{"compound": "AuBGeO4", "space_group": "#82", "method": "HSE06", "calculated electronic band gap [eV]": 2.07}
{"compound": "SrSiF6", "space_group": "#225", "system": "at the lattice parameters of SrTiF6", "method": "PBEsol", "calculated electronic band gap [eV]": 6.65}
{"compound": "ordered YCo2Al0.5Ga1.5", "space_group": "#38", "system": "at the lattice parameters of Y2Rh4AlGa3", "method": "HSE06", "calculated electronic band gap [eV]": 0.00}
{"compound": "WMoRhPt", "space_group": "#47", "method": "r2SCAN", "calculated electronic band gap [eV]": 0.00}
{"compound": "BeAu2SiSe4", "space_group": "#121", "method": "PBEsol", "calculated electronic band gap [eV]": 0.00}
{"compound": "TaNiGe", "space_group": "P63mc", "method": "HSE06", "calculated electronic band gap [eV]": 0.00}
{"compound": "Sr2SnO4", "space_group": "#64", "method": "WC", "calculated electronic band gap [eV]": 3.00, "measured": "optical gap 4.6 eV (roughly, at an unstated temperature, by optical absorption)"}
{"compound": "AgAlSe2", "space_group": "#84", "method": "HSE06", "calculated electronic band gap [eV]": 3.41, "measured": "AgAlSe2 (chalcopyrite, I-42d): band gap 2.55 eV"}
{"compound": "Sc2O", "space_group": "#164", "method": "AM05", "calculated electronic band gap [eV]": 0.00}
{"compound": "InGeTe2", "space_group": "#166", "system": "uniaxial [1-100] strain of +1%", "method": "vdW-DF3-opt1", "calculated electronic band gap [eV]": 0.00}
{"compound": "Y2PTe", "space_group": "#166", "method": "optB88-vdW", "calculated electronic band gap [eV]": 0.00}
{"compound": "ScCoZn", "space_group": "#74", "method": "WC", "calculated electronic band gap [eV]": 0.00}
{"compound": "CsCl-type RhAl", "system": "uniaxial [110] strain of -2%", "method": "r2SCAN+D3(BJ)", "calculated electronic band gap [eV]": 0.00}
{"compound": "Ba3GeS3O2", "space_group": "#35", "method": "DD-RSH-CAM", "calculated electronic band gap [eV]": 4.49}
{"compound": "AlB4N5", "space_group": "#44", "system": "+2% biaxial strain parallel to (001), zero out-of-plane strain", "method": "TASK", "calculated electronic band gap [eV]": 4.34}
{"compound": "Zr3WIn2C2", "space_group": "#156", "method": "TM", "calculated electronic band gap [eV]": 0.00}
{"compound": "alpha-HgS", "system": "-1.6% biaxial strain parallel to (11-20)", "method": "PBEsol+D3", "calculated electronic band gap [eV]": 0.38, "measured": "unstrained HgS (red HgS, P3121): band gap 2.1 eV"}
{"compound": "1T-ZrS2", "method": "evGW0@r2SCAN", "calculated electronic band gap [eV]": 1.90, "measured": "band gap 1.68 eV (n-type)"}
{"compound": "rhombohedral LaFeO3", "space_group": "R-3c", "method": "optB86b-vdW", "calculated electronic band gap [eV]": 0.00}
{"compound": "Mo2Ru", "space_group": "#139", "system": "at the lattice parameters of Ta2Ru", "method": "HSE06", "calculated electronic band gap [eV]": 0.00}
{"compound": "HfPdCuGa2", "space_group": "#119", "method": "PBEsol", "calculated electronic band gap [eV]": 0.00}
{"compound": "HgZn2SeTe2", "space_group": "#44", "system": "uniaxial [010] strain of +1%", "method": "HSE06", "calculated electronic band gap [eV]": 1.03}
{"compound": "ZrNbMo4", "space_group": "#164", "system": "at the lattice parameters of WNbMo4", "method": "OFR2", "calculated electronic band gap [eV]": 0.00}
{"compound": "TiMoGeC3", "space_group": "#156", "method": "PBEsol", "calculated electronic band gap [eV]": 0.00}